Calculated properties

Compound  Space group  Functional  Cell volume per atom [Å^3/atom]  experiment
Rb₄CuCdSnSb  Pmma  DFT (r2SCAN)  39.2  -
SrCa₂Sn₃N₆  P3̄m1  r²SCAN+rVV10  13.4  -
ZnSiS3  C2221  r²SCAN+rVV10  20.6  -
Lu₃BiMo₂O₁₂  P2₁/c  r²SCAN+U  12.3  -
Li₂Ni₉Si₃O₁₆  Cm  DFT (r2SCAN)  9.0  -
Pd₅Au₆Sb  P4/mmm  DFT (r2SCAN)  16.6  -
chalcopyrite zinc germanium dinitride  -  DFT (r2SCAN)  11.3  ZnGeN2 (Pna21): volume = 11.40 Å³/atom (diffraction)
La₄Nd₂O₉  C2/m  DFT (r2SCAN)  16.5  -
HfNb₂Sn  P4₂/mmc  DFT (PBEsol)  19.1  -
Ca₂InSb₁₃  Fm3̄m  r²SCAN+rVV10  29.6  -
SiBCP  P3m1  hybrid DFT (HSE06)  10.9  -
PtCu₆  R3̄m  DFT (r2SCAN)  12.1  -
K₂LaC₆S₂  P3̄m1  DFT (r2SCAN)  18.1  -
Ga₂Te₅ (digallium pentatelluride)  Cmc2₁  r²SCAN+rVV10  32.4  -
ferberite (FeWO4)  P2/c  r²SCAN+U  11.3  volume = 11.25 Å³/atom (diffraction)
TlSn₂Br₅  Pna2₁  r²SCAN+rVV10  31.9  -
AgHg₂GaTe₄  I4̄  HSE06+D3  31.3  -
Mg2TiO3  P31m  DFT (r2SCAN)  9.4  -
ScGaO₃  Pna2₁  DFT (r2SCAN)  11.3  -
ZnInNS  Pmn2₁  r²SCAN+rVV10  17.2  -
Cs₇Cu₇O₁₂(O₂)₂  C2/m  r²SCAN+U  24.1  -
CaCrTi(PO₄)₃  R3c  r²SCAN+U  12.7  -
Zr₅Al₂SiN  C2/m  DFT (PBEsol)  17.5  -
Cs₂Ba₃O  Pmmn  DFT (r2SCAN)  73.4  -
Y₆FeSb₂  P6̄2m  DFT (r2SCAN)  27.6  volume = 26.85 Å³/atom (diffraction)
Pa₂Ir₂Sn  P4/mbm  DFT (r2SCAN)  21.4  -
Rb3Zn4As4Br  Amm2  DFT (r2SCAN)  28.8  -
YTe₃ (yttrium tritelluride)  Cmcm  DFT (r2SCAN)  30.9  -
Na₂Si₂O₅ (disodium disilicate)  P2₁/c  DFT (r2SCAN)  12.9  volume = 13.09 Å³/atom (diffraction)
MgZn2-type ScOs₂  -  DFT (r2SCAN)  16.5  -
CoPtSi  Pnma  DFT (r2SCAN)  12.5  -
Zr(TeO₃)₂  P2₁/c  r²SCAN+rVV10  16.7  -